First-principles data

| Crystal | Symmetry | Theory | Remark | Calculated band gap [eV] | lab value |
|---|---|---|---|---|---|
| CsHg3Bi intermetallic | #63 | r2SCAN+rVV10 | - | 0.00 | - |
| La2 S2 Se1 | #164 | DFT-HSE06 | - | 2.96 | - |
| calcium copper oxide (CaCu2O2) | #141 | PBE0 | - | 3.48 | - |
| barium thorium zirconium oxide (Ba2ThZrO6) | #12 | DFT-HSE06 | - | 5.37 | - |
| strontium silver oxide (Sr3Ag2O5) | #71 | DFT-HSE06 | - | 1.08 | - |
| Al8BiAs7 | F-43m | DD-RSH-CAM with spin-orbit coupling | - | 1.09 | - |
| magnesium vanadium fluoride (MgVF5) | #15 | DFT-HSE06 | - | 3.51 | - |
| HoAlO3 | Pnma | r2SCAN+rVV10 | 4f levels left out | 6.55 | - |
| zinc diselenide | #113 | QSGW | - | 2.76 | - |
| As1 Cd2 I1 | #122 | DFT-HSE06 | - | 1.52 | - |
| barium silver oxide (BaAg2O2) | #141 | DFT-HSE06 | - | 3.09 | - |
| Sr4NiZn3 intermetallic | #6 | DFT-r2SCAN | - | 0.00 | - |
| barium silver tin sulfide (BaAg2SnS4) | #23 | HSE06 with spin-orbit coupling | - | 1.32 | band gap = 1.77 eV (powder, UV-Vis-NIR diffuse reflectance) |
| magnesium zinc sulfide (MgZnS2) | #115 | DFT-HSE06 | - | 3.86 | - |
| titanyl sulfate | #15 | DFT-HSE06 | - | 4.31 | - |
| cubic BaSnO3 | Pm-3m | DFT-HSE06 | - | 2.64 | band gap = 2.99 eV (cubic perovskite, single crystal, 300 K, optical absorption) |